DFT results

4H-germanium [P63/mmc, no. 194], -2.4% uniaxial deformation along [11-20]; HSE06 hybrid DFT; average strain perpendicular to the loading direction: 0.417 %
As1 F6 Ni1 Rb1 [P3, no. 143], in the unit cell of RbNiSbF6; HSE06 hybrid DFT; lowest Γ-point phonon frequency excluding acoustic modes (imaginary reported as negative): 53.47 cm-1
Ir2 Ta1 Ti5 [P-4m2, no. 115]; r2SCAN meta-GGA; average volume per atom: 15.8 Å³ per atom
Al1 Zn2 [Cmcm, no. 63]; SOGGA; average volume per atom: 15.2 Å³ per atom
TlIrTe2 [P-3m1]; DFT (PBEsol); average volume per atom: 26.8 Å³ per atom
ilmenite-type MgGeO3 [R-3]; DFT (PBEsol); bulk elastic modulus: 178 GPa; vs measured: bulk modulus = 180 GPa (single crystal, high-pressure single-crystal X-ray diffraction)
Mg4 Se2 Sn1 Te3 [R3m, no. 160], (0001)-plane biaxial strain: +2%; r2SCAN meta-GGA; lowest Γ-point phonon frequency excluding acoustic modes (imaginary reported as negative): 43.72 cm-1
ordered ZrS0.5Se0.5Te [P3m1, no. 156], -0.5% uniaxial deformation along [11-20]; r2SCAN+D3(BJ); DOS near E_F (about ±0.2 eV): 0.135 states/eV per atom; ΔE vs. the undeformed cell: 0.199 meV per atom; σ_uniaxial (tensile > 0): -0.426 GPa
Cu1 Hg2 In1 Se4 [I-4, no. 82], (001)-plane biaxial strain: +0.5%; HSE06 hybrid DFT; calculated band gap: 0.27 eV
CoNiPd [Imm2]; MACE-MPA-0 (machine-learned potential) (remark: without LO-TO splitting); highest optical phonon frequency at Γ: 210 cm-1
ordered In0.25Ga0.5Al0.25As [P-42m, no. 111]; TASK; calculated direct gap E_g,dir: 1.559 eV
Mg1 Sb2 Sn2 [Cmc21, no. 36]; HSE06 hybrid DFT; calculated band gap: 0.00 eV
hexagonal Ti3Sn; HSE06 hybrid DFT; DOS near E_F (about ±0.2 eV): 0.800 states/eV per atom
ordered TaSi1.5Ge0.5C2 [I-4m2, no. 119], (110)-plane biaxial strain: -1.5%; r2SCAN meta-GGA; DOS near E_F (about ±0.2 eV): 0.523 states/eV per atom; ΔE vs. the undeformed cell: 4.532 meV per atom; ⟨σ_∥⟩ (tension positive): -3.641 GPa
Cd1 Cu2 Ge1 S2 Se2 [P1, no. 1]; SOGGA; mixing energy relative to Cu2CdGeSe4 and Cu2CdGeS4 in the I-4 structure: 2.610 meV per atom
Bi2 Ge1 S5 Sn1 [R3m, no. 160]; HSE06 hybrid DFT; calculated direct gap E_g,dir: 0.190 eV
Ga1 V1 [Cmcm, no. 63]; HSE06 hybrid DFT; average volume per atom: 13.9 Å³ per atom
monoclinic nitrogen dioxide, under 4 GPa pressure; PET-MAD-S 1.6+D3(BJ) (machine-learned potential); average volume per atom: 10.6 Å³ per atom; vs measured: NO2 (P21/c) at ambient pressure: volume = 13.54 Å³/atom (228 K, diffraction)
Hf1 In1 Nb3 Pd1 [P1, no. 1]; DFT (PBEsol); bulk elastic modulus: 155 GPa
ScHgGaAl [Pmmm]; SevenNet-l3i5 (machine-learned potential); G_Hill: 22.97 GPa; VRH Young's modulus: 62.71 GPa; Poisson's ratio ν_H in the Hill approximation: 0.365; aggregate compressional wave velocity V_P: 3.785 km s⁻¹; S-wave velocity of the polycrystalline material: 1.744 km s⁻¹; Debye temperature from elastic constants: 220.0 K
calcium thioaluminate [R-3m, no. 166]; DFT-LDA; bulk elastic modulus: 44 GPa
ordered Hg0.25Zn0.75Se [P3m1, no. 156]; r2SCAN meta-GGA (remark: without LO-TO splitting); highest optical phonon frequency at Γ: 233 cm-1
brownmillerite Sr2In2O5, -1.6% uniaxial deformation along [100]; r2SCAN+D3(BJ)+SOC; average volume per atom: 15.4 Å³ per atom; vs measured: unstrained Sr2In2O5 (Ima2): volume = 15.46 Å³/atom (diffraction)
Ag1 Cl5 Li4 [R3m, no. 160], in the unit cell of Li4AgBr5; PBE0-1/3; calculated direct gap E_g,dir: 5.595 eV